First-principles data

Formula  Symmetry  System  Method  Remark  Volume [Å³ per atom]  measured
NiIrCa₂O₆  No. 87  -  GGA-PBEsol  -  10.8  -
InHf₂N₂  No. 10  -  rVV10  -  17.0  -
AuLiPd₆Pt₄  No. 139  -  r2SCAN meta-GGA  -  15.0  -
gamma-Ge3N4  Fd-3m  +1% uniaxial strain along [001]  rMS-RPBEl  -  10.1  -
SrNiSi  P4/nmm  +0.5% biaxial strain in the (001) plane  CHGNet 0.3.0 (machine-learned potential)  doubtful: it relaxed to a cell whose proportions differ from the given one's by over 8%  23.3  -
Mg2RuIn3  R-3m  -  SevenNet-0 (machine-learned potential)  doubtful: it relaxed to a cell whose proportions differ from the given one's by over 8%  21.4  -
HfVCSi  Pmn21  -  GGA-PBEsol  -  13.3  -
NiCo₃Ta₂  No. 166  -  GGA-PBEsol  -  12.3  -
KNa2TlCl4  P2/m  -  GGA-PBEsol  -  26.3  -
Ni₃PtCa₂  No. 166  -  GGA-PBEsol  -  15.6  -
ordered Cd₀.₅Mg₀.₅Te  No. 123  -  HSE06 hybrid DFT  -  27.2  -
LaSrNO  No. 160  -  SCAN+rVV10  -  18.0  -
Pt₂ZrHfS₈  No. 12  -  rVV10  -  21.1  -
chalcopyrite ZnGeN₂  -  +0.5% biaxial strain in the (001) plane  r2SCAN meta-GGA  -  11.4  unstrained ZnGeN2 (Pna21): volume 11.40 Å³/atom (diffraction)
Au₂Pd₃Zr  No. 65  -  EAM (force field)  -  17.1  -
CoGe2  Pnnm  -  r2SCAN meta-GGA  -  15.0  -